Computed values

O5 Ru1 Y2 (No. 14) by r2SCAN+rVV10 => maximum atomic magnetic moment μ_max 1.15 μ_B, μ0M 0.00 T, magnetic energy difference ΔE = E_other − EFM (lowest-energy other order) -8 meV per magnetic atom
NbVO4F2 (P1) by r2SCAN+rVV10 => heat of formation -2.89 eV per atom
YPtCrO5 (I4/mmm) by r2SCAN+U => maximum atomic magnetic moment μ_max 0.84 μ_B, μ0M 0.00 T, magnetic energy difference ΔE = E_other − EFM (lowest-energy other order) -3 meV per magnetic atom
NbO2 (niobium dioxide) (No. 12) by r2SCANh => atomic volume 14.9 Å3/atom [expt.: NbO2 (I41/a): volume = 11.71 Å³/atom (diffraction)]
Ni3Mo8N12 (R-3) by r²SCAN => density 8.11 g/cc, energy above the convex hull of competing phases 1 meV/atom, crystal binding energy relative to isolated atoms 5.52 eV per atom, electronic DOS g(EF) 0.16 per eV per atom
S11 Sc7 Zr2 (No. 2) by r2SCAN+rVV10 => density 3.73 g/cc, energy above the convex hull of competing phases 32 meV/atom, crystal binding energy relative to isolated atoms 5.91 eV per atom, electronic DOS g(EF) 0.33 per eV per atom
Ga2 O5 Ru1 (No. 2) by r²SCAN => heat of formation -1.64 eV per atom
BiVO4 (BVO) (No. 40) by r²SCAN => net spin moment 0.00 μB/atom
Fe8 O24 V7 (No. 1) by r2SCAN+U => bulk elastic modulus 190 GPa
Ir1 Na1 Nd1 O6 Pb1 (No. 4) by HSE (remark: 4f levels left out) => calculated energy gap 1.30 eV
Cl6 Cu1 Fe1 Rb2 (No. 225) by HSE06+D3 => atomic volume 23.3 Å3/atom
Ga1 Sn1 Ti1 (No. 1) by r²SCAN => density 6.01 g/cc, energy above the convex hull of competing phases 94 meV/atom, crystal binding energy relative to isolated atoms 3.88 eV per atom, electronic DOS g(EF) 0.47 per eV per atom
B1 C2 W3 (11-20) (No. 187) by r²SCAN => vacuum work function 4.28 eV
Cr1 Mn2 Te3 (121) (No. 72) by r²SCAN => E_surf 0.30 J/m²
ordered Mg0.5Zn1.5Al2O5 (No. 26), spin-unpolarized by r²SCAN => atomic volume 9.5 Å3/atom
Be1 Co2 Ti1 (No. 225) by GGA-PBEsol => net spin moment 0.00 μB/atom
rutile MgF2 (P42/mnm) by diffusion Monte Carlo on cohesion (with LDA's fixed nodes) => diffusion Monte Carlo cohesive energy 4.97 eV per atom [expt.: cohesive energy = 4.91 eV per atom (heats of formation)]
TaO (Pm-3m) by r²SCAN => bulk elastic modulus 283 GPa
Cd1 Na4 O3 (No. 9) by r2SCAN+rVV10 => bulk elastic modulus 51 GPa
InSe (indium monoselenide) (No. 12) by r2SCAN+rVV10 => G 9 GPa, elastic modulus 21 GPa
Ge2 Mg1 Se5 (No. 63) by r2SCAN+rVV10 => density 4.38 g/cc, crystal binding energy relative to isolated atoms 3.49 eV per atom
Sc3MoN5 (R-3m) by r²SCAN => atomic volume 12.0 Å3/atom
Si5 Y1 (No. 164) by r²SCAN => density 3.15 g/cc, energy above the convex hull of competing phases 100 meV/atom, crystal binding energy relative to isolated atoms 4.80 eV per atom, electronic DOS g(EF) 0.20 per eV per atom
N3 Ta1 Zr1 (No. 8) by r²SCAN => atomic volume 11.6 Å3/atom
In1 Li1 Se4 Sn1 (No. 24) by HSEsol => heat of formation -0.69 eV per atom
Ge1 Nb2 O5 (No. 47) by r²SCAN => net spin moment 0.00 μB/atom
N3 Na1 Si2 (No. 36) by HSE => calculated smallest direct gap 5.84 eV, density 3.19 g/cc, energy above the convex hull of competing phases -126 meV/atom
Zr4MnRuO (F-43m) by r²SCAN => maximum atomic magnetic moment μ_max 3.28 μ_B, μ0M 0.00 T, magnitude of the spin polarization at the Fermi level 0.00 %, magnetic energy difference ΔE = E_other − EFM (lowest-energy other order) -65 meV per magnetic atom
N2S3Cl (Pbca) by HSE06+D3 => calculated energy gap 1.91 eV
Mn5 Sc2 (No. 139) by r²SCAN => heat of formation -0.01 eV per atom
LaTiO3 (lanthanum titanium trioxide) (No. 167) by r2SCAN+U => density 6.23 g/cc
Ag2 Cu1 O4 Sb1 (No. 8) by r2SCAN+rVV10 (remark: the magnetic order is undecided) => maximum atomic magnetic moment μ_max 0.77 μ_B, μ0M 0.12 T, magnitude of the spin polarization at the Fermi level 63 %, magnetic energy difference ΔE = E_other − EFM (lowest-energy other order) 0.0 meV per magnetic atom